BiMg<sub>2</sub>O<sub>4</sub> (Fd-3m, No. 227), NM calculation; r²SCAN; V/N 12.3 Å^3/atom
Pd6PbBi (P4/mmm); r²SCAN; V/N 17.1 Å^3/atom
Sc<sub>6</sub>AsS<sub>4</sub> (Cmcm, No. 63); r²SCAN; V/N 18.6 Å^3/atom
LiH<sub>2</sub>SeI (P2<sub>1</sub>, No. 4); r2SCAN+D4; V/N 23.8 Å^3/atom
Ni8Si (I4/mmm); r²SCAN; V/N 10.4 Å^3/atom
YAgTe2 (P3m1); r2SCAN+rVV10; V/N 31.3 Å^3/atom
Bi<sub>6</sub>MoO<sub>12</sub> (R-3, No. 148); HSE06; V/N 15.6 Å^3/atom
PtGeBi (P2/m, No. 10); r²SCAN; V/N 22.7 Å^3/atom
Sr<sub>7</sub>Ti<sub>6</sub>Ir<sub>2</sub>NbO<sub>24</sub> (P1, No. 1); r²SCAN; V/N 12.0 Å^3/atom
half-Heusler TiPtSn; r2SCAN+rVV10; V/N 19.6 Å^3/atom [lab value: volume 19.48 Å³/atom (diffraction)]
HfZrS<sub>6</sub> (Pm, No. 6); HSE06+D3; V/N 19.7 Å^3/atom
ScTiSn (P4/nmm, No. 129); r²SCAN; V/N 21.6 Å^3/atom
Sc<sub>2</sub>Pt<sub>2</sub>Sn (P4/mbm, No. 127); r²SCAN; V/N 19.0 Å^3/atom
Sr<sub>4</sub>LaO(BO<sub>3</sub>)<sub>3</sub> (Cm, No. 8); r²SCAN; V/N 14.6 Å^3/atom
PdZnIn (Pnma, No. 62); r²SCAN; V/N 17.0 Å^3/atom
LiCr<sub>2</sub>B<sub>6</sub> (P6/mmm, No. 191); r²SCAN; V/N 7.8 Å^3/atom
AgSbSe (Pnma, No. 62); r²SCAN; V/N 29.5 Å^3/atom
Nb3N2 (R-3c); HSE06; V/N 12.2 Å^3/atom
Hg<sub>3</sub>Cd<sub>2</sub> (Fdd2, No. 43); r²SCAN; V/N 24.9 Å^3/atom
HfTi<sub>2</sub>N<sub>2</sub> (Immm, No. 71); r²SCAN; V/N 12.3 Å^3/atom
ilmenite-type zinc metagermanate; r²SCAN; V/N 9.9 Å^3/atom
lithium nitridovanadate (P-43m, No. 215); r²SCAN; V/N 9.1 Å^3/atom [lab value: Li7VN4 (P42/nmc): volume 9.29 Å³/atom (diffraction)]
ζ-Fe2N-type divanadium carbide; r²SCAN; V/N 10.8 Å^3/atom [lab value: volume 10.99 Å³/atom (diffraction)]
Tl<sub>2</sub>Au<sub>2</sub>P<sub>2</sub>Se<sub>6</sub> (C2/m, No. 12); r²SCAN; V/N 27.2 Å^3/atom [lab value: volume 25.81 Å³/atom (175 K, diffraction)]